Computed values

Task: estimate the r2SCAN meta-GGA result for the neutral Cu_W defect in CuPtW in P4/nmm (54 atoms per supercell).
Answer: electronic density of states near the Fermi level (within about 0.4 eV) 0.423 states/eV per atom

Task: estimate the mBEEF result for C substituting for O (4-fold site) in wolframite-type InVO4 in P2/c (1 in 32) (remark: doubtful: it includes the strain energy of another functional's geometry).
Answer: energy of substitution 5.8 eV

Q: What does HSEsol give for the (110) surface of AgAuZrHf in P4mm (t_film = 7.3 Å)?
A: The vacuum work function is 4.4 eV.

Task: estimate the TM result for the (001) surface of InLa2 in Pnma (t_film = 9.8 Å).
Answer: vacuum work function 3.2 eV

Q: What does DFT-LDA give for a 2D sheet of BSe in R-3m (2 ML)?
A: The cleavage energy is 0.1 J m-2.

Task: estimate the GGA-PBEsol result for W2TaHfSi4C8 in Cm.
Answer: volume 12 Å³/atom

Task: estimate the MS-B86bl result for the (11-20) surface of RbNdO2 in R-3m (3.6 Å film).
Answer: net magnetic moment μ 0.8 μB per atom

Task: estimate the r2SCAN meta-GGA result for the (001) surface of Al2Cu3Ag2 in C2/m (t_film = 20.8 Å).
Answer: γ_surf 1.1 J m-2

Task: estimate the PBEsol+DMFT result for the Al_O defect in Ru2SrO6 in P-31m (16.7% Al doping).
Answer: largest local d moment surviving at long times in the paramagnet 0.306 μB and highest instantaneous on-site magnetic moment of the d electrons 1.614 μB

Task: estimate the HISS result for a (110) slab of AlIrRuTi (t ≈ 11 Å, outermost Al atoms replaced with In).
Answer: calculated bandgap energy 0.0 eV

Q: What does HSE06 hybrid DFT give for ZrLaSi in P4/nmm?
A: The electronic density of states near the Fermi level (within about 0.2 eV) is 0.912 states/eV per atom.

Q: What does r2SCAN meta-GGA give for the Ag_Au defect (12-fold site) in Au5Pd5Sr2 in Pmmm (1-in-10 replacement)?
A: The lattice parameter a is 4.476 Å, the lattice parameter b is 5.540 Å, the cell parameter along the c axis is 9.645 Å, the average distance from the dopant site to its 12 nearest neighbors is 2.987 Å and the ΔV_atom/V_atom is -0.021 %.

Task: estimate the vdW-DF-C09 result for the Ca_Ta defect (site 1 of 2) in 4Hb-TaS2 (1-in-12 replacement).
Answer: electronic density of states near the Fermi level (within about 0.4 eV) 0.481 states/eV per atom

Q: What does HSE12s give for Pt4Fe in I4/m?
A: The net magnetic moment μ is 1.1 μB per atom.

Task: estimate the MACE-MPA-0 (machine-learned potential) result for the neutral Y_In defect in InY3N2 in P6_3/mmc (36 atoms per supercell, pure elements as reference).
Answer: defect formation enthalpy ΔHf 1.0 eV

Task: estimate the r2SCAN meta-GGA result for the (11-20) surface of ZnRhTi in P-3m1 (t_film = 4.3 Å) (remark: doubtful: the average over energy may be far from the value at the Fermi level itself, and can even change the other way).
Answer: electronic density of states near the Fermi level (within about 0.2 eV) 0.726 states/eV per atom

Task: estimate the optB88-vdW result for the Y_Sc defect (next to 3 Se and 3 Te) in Sc3Te2Se2 in P-1 (1-in-12 replacement) (remark: doubtful: it includes the strain energy of another functional's geometry).
Answer: energy of substitution -0.3 eV

Task: estimate the r2SCAN meta-GGA result for the neutral Va_Y defect in Y2La9Ca in P4/mmm (24 atoms per supercell, pure elements as reference).
Answer: defect formation enthalpy ΔHf 1.2 eV

Task: estimate the MGGAC result for the (11-20) surface of MgCN2 in R-3m (t_film = 4.9 Å).
Answer: electron affinity 1.4 eV

Task: estimate the PET-OMAD-S (machine-learned potential) result for the neutral P_i defect in CuP2 in P2_1/c (24-atom simulation cell, Cu-rich chemical potentials).
Answer: defect formation enthalpy ΔHf 2.6 eV

Task: estimate the DFT-LDA result for NbTaCAs in P6_3mc.
Answer: electronic density of states near the Fermi level (within about 0.4 eV) 0.343 states/eV per atom

Q: What does mBEEF give for the (100) surface of Pd4La2P3 in I-4m2 (t_film = 4.2 Å) (remark: doubtful: it includes the strain energy of another functional's geometry)?
A: The γ_surf is 1.2 J m-2.

Q: What does vdW-DF give for a (100) slab of AuTi (t ≈ 14 Å, outermost Au atoms replaced with Ag)?
A: The net magnetic moment μ is 0.4 μB per atom.

Q: What does r2SCAN meta-GGA give for the Te_W defect in WO3 in P4/nmm (1-in-8 replacement)?
A: The energy of substitution is 5.7 eV.

Q: What does DFT-LDA give for Sn substituting for Tl in KTlTe2 in I4/mcm (1 in 8) (remark: doubtful: it includes the strain energy of another functional's geometry)?
A: The energy of substitution is -0.5 eV.

Q: What does GGA-PBEsol give for As substituting for Ta in rock-salt TaC in Fm-3m (1 in 27)?
A: The energy of substitution is 4.8 eV.

Q: What does r2SCAN meta-GGA give for the neutral Va_Ba defect in BaSe3 in Pc (32 atoms per supercell) (remark: doubtful: it relaxed to a cell whose proportions differ from the given one's by over 8%)?
A: The calculated largest Eg near the Fermi energy is 0.901 eV and the calculated energy of the lowest unoccupied state relative to the highest occupied state is 0.000 eV.
Measurements on undoped BaSe3 (P-421m) find a band gap of 1.6 eV (powder, optical absorption edge).

Q: What does rVV10 give for a neutral Cl vacancy in ZrCl2I2 in P2/c (30-atom cell, from the pure elements)?
A: The defect formation enthalpy ΔHf is 3.9 eV.

Task: estimate the mBEEF result for Zr6C5 in C2/m.
Answer: electronic density of states near the Fermi level (within about 0.4 eV) 0.249 states/eV per atom

Q: What does GGA-PBEsol give for the (001) surface of RhV4 in C2/m (t_film = 13.1 Å)?
A: The electronic density of states near the Fermi level (within about 0.2 eV) is 1.093 states/eV per atom.

Q: What does r2SCAN meta-GGA give for Ti3B3N in Cmcm?
A: The calculated bandgap energy is 0.0 eV.

Q: What does r²SCAN+SOC give for the (010) surface of ZnPtSr in Pnma (t_film = 8.9 Å)?
A: The γ_surf is 0.9 J m-2.